First-principles data

* CaFAt, substitutional Na impurity at the Ca site in a sheet, substitution level 1/8: GAM (remark: doubtful: the moment doesn't fit the electron count, so bands are partly filled on this k-mesh) net spin magnetisation per cell 0.573 μB, largest single-site spin moment (m_max) 0.096 μB
* cubic MoPtNi₄ [F-43m, cubic], neutral Pt vacancy, 24-atom cell, chemical potentials of the pure elements: PBEsol formation energy 3.13 eV
* orthorhombic BaIrP [Cmce, orthorhombic], (001) slab, t_film = 3.8 Å: r2SCAN calculated band gap Eg 0.74 eV
* AlB2-type ScZn₂: PET-OMAD-S (machine-learned potential) c44 44.71 GPa, Poisson's ratio νH in the Hill approximation 0.234, longitudinal wave speed cL in a polycrystal 5.095 km s⁻¹, vt (polycrystal) 3.001 km s⁻¹, ΘD (elastic) 387.6 K
* orthorhombic Ru₃Ir [Pmmn, orthorhombic], (100) slab, t_film = 4.3 Å: MACE-MPA-0 (machine-learned potential) specific surface energy 2.56 J/m²
* orthorhombic Pd₂Sn [Pnma, orthorhombic], substitutional Mg impurity at the Sn site, substitution level 1/8: r2SCAN length of lattice vector a 5.685 Å, unit-cell edge length b 4.275 Å, unit cell dimension c 8.193 Å, average distance from the dopant site to its 10 nearest neighbors 2.786 Å, volume change per atom -1.251 %
* orthorhombic SrPd₄Si [Pmma, orthorhombic], substitutional Y impurity at the Sr site, substitution level 1/4: PBEsol+SOC ΔE_sub -1.04 eV
* cubic NbRu₂Fe [Fm-3m, cubic], neutral antisite Nb on the Ru sublattice, 32-site supercell: r2SCAN electronic density of states near the Fermi level (within about 0.4 eV) 0.524 states/eV per atom, spin polarisation of the electronic states near the Fermi level -13.12 %, net spin magnetisation per cell 35.34 μB, largest single-site spin moment (m_max) 3.387 μB
* monoclinic CsTaAsPO₈ [Cm, monoclinic]: HSE06 E_form -2.29 eV/atom
* NiCo2O4 [Imma]: r2SCAN electronic density of states near the Fermi level (within about 0.4 eV) 0.391 states/eV per atom, spin polarisation of the electronic states near the Fermi level 32.16 %, largest single-site spin moment (m_max) 2.388 μB
* triclinic Ga₆AlAs₄Sb₃ [P1, triclinic]: r2SCAN length of lattice vector a 4.156 Å, unit-cell edge length b 7.181 Å, unit cell dimension c 12.44 Å
* AlSb: HSE06 mean atomic volume 29.4 Å³ per atom [lab value: volume 28.86 Å³/atom (diffraction)]